First-principles data

When orthorhombic NaCuHfSe3 [#62] is calculated with DFT (r2SCAN), the average volume per atom is 21.8 Å^3/atom. In experiments on it, the volume is 22.00 Å³/atom (diffraction).
We ran DFT (r2SCAN) on YCo2Si [Pnma] and found that its average volume per atom is 15.3 Å^3/atom.
When rhombohedral In2Ti5N3 [#166] is calculated with DFT (r2SCAN), the average volume per atom is 13.3 Å^3/atom.
When BaAg2O2 [I41/amd] is calculated with DFT (r2SCAN), the average volume per atom is 18.5 Å^3/atom.
We ran DFT (r2SCAN) on YIn2Pb [P4/mmm] and found that its average volume per atom is 26.0 Å^3/atom.
We ran r2SCAN+rVV10 on orthorhombic Ag2SnTeS2 [#36] and found that its average volume per atom is 26.7 Å^3/atom.
We ran DFT (r2SCAN) on cubic La3PdIn [#221] and found that its average volume per atom is 35.5 Å^3/atom.
We ran hybrid DFT (HSE06) on cubic Bi2Pt2O7 [#227] and found that its average volume per atom is 12.7 Å^3/atom. When it is measured, the volume is 12.68 Å³/atom (diffraction).
We ran r2SCAN+rVV10 on BiSc(BO3)2 [R-3] and found that its average volume per atom is 11.3 Å^3/atom.
We ran DFT (r2SCAN) on orthorhombic Y2Co3P4 [#64] and found that its average volume per atom is 14.6 Å^3/atom.
We ran r2SCAN+rVV10 on sulvanite-type Cu3VTe4 and found that its average volume per atom is 25.0 Å^3/atom.
When hexagonal W3MoS8 [#187] is calculated with r2SCAN+rVV10, the average volume per atom is 18.1 Å^3/atom.
When WAlB MAB phase is calculated with DFT (r2SCAN), the average volume per atom is 11.5 Å^3/atom.
When tetragonal La4Ru [#141] is calculated with DFT (r2SCAN), the average volume per atom is 34.6 Å^3/atom.
When monoclinic Ti2O3 [#15] is calculated with r2SCAN+U, the average volume per atom is 10.8 Å^3/atom. As measured, Ti2O3 (R-3c) has a volume of 10.53 Å³/atom (diffraction).
When orthorhombic YGe3 [#63] is calculated with DFT (PBEsol), the average volume per atom is 20.0 Å^3/atom.
When rhombohedral RbSbTe2 [#166] is calculated with r2SCAN+rVV10, the average volume per atom is 36.8 Å^3/atom.
When CaLaMgTaO6 [P21] is calculated with DFT (r2SCAN), the average volume per atom is 12.3 Å^3/atom.
When Na3Ca3AlAs4 [P63mc] is calculated with hybrid DFT (HSE06), the average volume per atom is 25.1 Å^3/atom. As measured, it has a volume of 25.07 Å³/atom (diffraction).
We ran DFT (r2SCAN) on Hf3TaN [Pm-3m] and found that its average volume per atom is 17.5 Å^3/atom.
When triclinic NaC3H10P2O7N·H2O [#2] is calculated with r2SCAN+rVV10, the average volume per atom is 8.8 Å^3/atom. As measured, it has a volume of 8.98 Å³/atom (120 K, diffraction).
We ran r2SCAN+rVV10 on orthorhombic Ag2SnSe2S [#36] and found that its average volume per atom is 26.0 Å^3/atom.
We ran DFT (r2SCAN) on orthorhombic Cs2VSe3 [#63] and found that its average volume per atom is 34.6 Å^3/atom.
When Ga8SbAs7 [F-43m] is calculated with r2SCAN+rVV10, the average volume per atom is 23.2 Å^3/atom.